Formula, Space group, Functional, Volume [Å³ per atom], experiment
ZrSi2N4, R3m, GGA-PBEsol, 10.4, -
Li2Ga2SiGe3O12, P1, GGA-PBE, 11.3, -
CdF2, P6222, r2SCAN meta-GGA, 32.2, CdF2 (Fm-3m): volume = 13.03 Å³/atom (diffraction)
InBSb2, R3m, DFT-LDA, 25.1, -